Calculated properties

ErVO4 (I-4m2); PET-OMat-S (machine-learned potential); volume: 14 Å³ per atom [measured: ErVO4 (I41/amd): volume 13.17 Å³/atom (diffraction)]
cubic LaTiO3 (Pm-3m); r2SCAN+rVV10; volume: 12 Å³ per atom [measured: volume 12.05 Å³/atom (diffraction)]
HgZnSe2 (P3m1), -0.8% biaxial strain in the (10-10) plane; DFT-LDA; volume: 25 Å³ per atom
bcc Fe, -3.6% uniaxial strain along [001]; CHGNet 0.3.0 (machine-learned potential); volume: 12 Å³ per atom [measured: unstrained Fe (Im-3m): volume 11.78 Å³/atom (298 K, diffraction)]
Hf2ZrTiO8 (P-4m2), at 1.5 GPa; PET-MAD-S 1.6 (machine-learned potential); volume: 11 Å³ per atom
MgCoO2 (R-3m), at 4 GPa; rigid-ion Morse (force field); volume: 9 Å³ per atom
Sr2TiSnO6 (Fm-3m); DFT (PBEsol); volume: 13 Å³ per atom
BaLiAgGeSe4 (I-4), +2% uniaxial strain along [001]; PET-MAD-S 1.6+D3(BJ) (machine-learned potential); volume: 26 Å³ per atom
CsAlMo2O8 (P-3m1), at 1.5 GPa; DFT (PBEsol); volume: 17 Å³ per atom [measured: CsAlMo2O8 (P-3m1) at ambient pressure: volume 17.87 Å³/atom (diffraction)]
Si3C2 (Imm2), at 5 GPa; DFT (PBE); volume: 12 Å³ per atom
CaTaSbO6 (F-43m); LDA+U; volume: 13 Å³ per atom
C2Ge5Si5 (P3m1); MACE-MPA-0 (machine-learned potential); volume: 18 Å³ per atom
cubic perovskite PbTiO3; r2SCAN meta-GGA; volume: 12 Å³ per atom [measured: PbTiO3 (P4mm): volume 12.63 Å³/atom (diffraction)]
WMoTe4 (P-6m2), at 1 GPa; DFT-LDA; volume: 23 Å³ per atom
InGaSb2 (P3m1); DFT (PBE); volume: 33 Å³ per atom
Si3GeSn2 (Imm2), -1.5% uniaxial strain along [010]; GFN1-xTB (tight binding); volume: 25 Å³ per atom
Hf2ZrS6 (Immm); DFT (PBE); volume: 20 Å³ per atom
Mg2SSe (P-4m2), -1.6% uniaxial strain along [001]; r2SCAN+D3(BJ); volume: 24 Å³ per atom
alpha-quartz SiO2 (P3221), +0.5% biaxial strain in the (0001) plane; DFT-LDA; volume: 12 Å³ per atom [measured: unstrained SiO2 (P3121): volume 12.58 Å³/atom (diffraction)]
YAlGa2N4 (I-4), -1.6% uniaxial strain along [001]; DFT (PBEsol); volume: 12 Å³ per atom
BaPdNiAs2 (I-4m2), +0.5% biaxial strain in the (110) plane; MACE-MPA-0 (machine-learned potential); volume: 22 Å³ per atom
Sc3InN4 (C2/m), at 6 GPa; DFT (PBE); volume: 12 Å³ per atom
In2AlSb3 (Cm), Cm order with 44% unlike pairs; PET-OMat-S (machine-learned potential); volume: 34 Å³ per atom
HfSn3O8 (Cmmm); DFT (PBE); volume: 13 Å³ per atom
AuNi2 (I4/mmm); DFT (PBEsol); volume: 13 Å³ per atom
In4AlSb4As (Imm2); PET-OMat-S (machine-learned potential); volume: 34 Å³ per atom
HfTa4W2C7 (R3m), +1.5% biaxial strain in the (0001) plane; DFT (PBEsol); volume: 11 Å³ per atom
GaAl2 (I4/mmm); DFT (PBEsol); volume: 16 Å³ per atom
Ga2S2Te (I41md), -3.6% biaxial strain in the (001) plane; DFT (PBEsol); volume: 24 Å³ per atom
PbBr2 (P42/mnm); DFT (PBEsol); volume: 37 Å³ per atom [measured: PbBr2 (Pnma): volume 30.34 Å³/atom (diffraction)]
PbSi5Ge6 (Cm); MACE-MPA-0 (machine-learned potential); volume: 23 Å³ per atom
KTaO3 (Pm-3m), +1.5% uniaxial strain along [110]; DFT (PBEsol); volume: 13 Å³ per atom [measured: unstrained KTaO3 (Pm-3m): volume 12.69 Å³/atom (298 K, diffraction)]